Calculated properties

Sc16Cu32Ga15Sb (Im-3m), without spin polarization by r2SCAN => volume per atom 14.5 Å3/atom
CuPbAs (P4/nmm) by r2SCAN => shear modulus G 8 GPa, elastic modulus 23 GPa
Pt8Ge(211) surface (I4/mmm) by r2SCAN => surface energy γ 1.56 J/m2
TaN (Fmmm), without spin polarization by r2SCAN => theoretical energy band gap 0.00 eV [measured: TaN (ε, hexagonal B35): band gap 0 eV (a metal, no gap)]
Mg4NiRh (I422) by r2SCAN+rVV10 => shear modulus G 32 GPa, elastic modulus 83 GPa
AgZn15O12S4 (Cm) by r2SCAN (remark: the magnetic order is undecided) => magnetization M 0.03 Bohr magnetons per atom
RbCu2Sb2(100) surface (C2/m) by r2SCAN => H2O adsorption energy using the regularized-restored SCAN (r²SCAN) functional -0.60 eV, NH3 adsorption energy using the regularized-restored SCAN (r²SCAN) functional -0.43 eV, r²SCAN relative adsorption energy ΔΔE_ads(H2O − NH3) -0.163 eV
Zr4BN2 (C2/m) by r2SCAN => volume per atom 14.8 Å3/atom
TlCa12Bi7Ge12O48 (R-3) by r2SCANh => volume per atom 13.5 Å3/atom
Fe3PdSb8 (P2/m) by r2SCAN => shear modulus G 57 GPa, elastic modulus 140 GPa
Nb3Te2 (I4/mmm) by LDA => incompressibility 68 GPa
Sc5PTe4 (R-3m) by r2SCAN+rVV10 => magnetization M 0.00 Bohr magnetons per atom
SrB2O4 (Pbcn) by an optimally tuned hybrid with spin-orbit coupling => theoretical energy band gap 8.71 eV
La3Pd4 (R-3), (01-12) surface by r2SCAN+rVV10 => surface energy γ 1.21 J/m2
hexagonal Pd2Si by r2SCAN => reflectivity at 58.4 nm (TDDFT) 13.8 %, reflectivity at 30.4 nm (TDDFT) 1.46 %, 1/α at 58.4 nm (TDDFT) 7.7 nm, 1/α at 30.4 nm (TDDFT) 11.9 nm
HgP (R-3m) by r2SCAN => E_f 0.01 eV atom⁻¹
AgHg2InSe4 (I-42m) by HSE06 => theoretical energy band gap 0.36 eV
DyFe2Al2B (P4/mmm) by r2SCAN => volume per atom 14.6 Å3/atom
Na2Mn2Si2O7 (P2_1/c) by r2SCAN+U => volume per atom 12.8 Å3/atom [measured: volume 12.86 Å³/atom (diffraction)]
Mn2NiPtSb2 (R3m) by r2SCAN => maximum local moment m_max 3.99 Bohr magnetons, saturation magnetisation μ_0M_s 0.86 T, Fermi-level spin polarization magnitude 44 %, energy change from FM to the most stable non-FM ordering 131 meV per magnetic atom
C15 ZrMo2(211) surface (Fd-3m) by r2SCAN => vacuum work function 3.79 eV
Sn3WO6 (C2/c), Ni interstitial defect (Ni_{i}) by the study of a defect in HSE06 (with r2SCAN+rVV10's lattice and size correction) => donor level below the CBM (HSE06) 0.78 eV, ionisation energy of the defect's deepest level with respect to the nearer band edge (HSE06) 0.78 eV
UNi8 (I4/mmm) by r2SCAN => volume per atom 11.6 Å3/atom
RbAg3Te2 (C2/m), neutral missing Ag atom (V_{Ag}), at the Ag-rich extreme by r2SCAN+rVV10 => formation energy E_f 0.39 eV